Calculated properties

Within PBE+U, MnAlBO₄ (Ccc2) is found to have an E_form of -2.84 eV/atom.
Within GW (G0W0@PBEsol), anatase-type ZrO₂ (uniaxial [001] strain of +1.5%) is found to have a calculated minimum direct energy gap of 6.050 eV. As measured, unstrained ZrO2 (monoclinic, P21/c) has a smallest direct gap of 5.3 eV (electron energy loss spectroscopy).
Within r2SCAN, MgZn₂O₃ (P6₃mc) (P = 3 GPa) is found to have a dilatation ΔV/V of -2.004 %.
Within vdW-DF-cx, HfCl₄ (P2/c) is found to have an electron band mass of 2.45 m_e.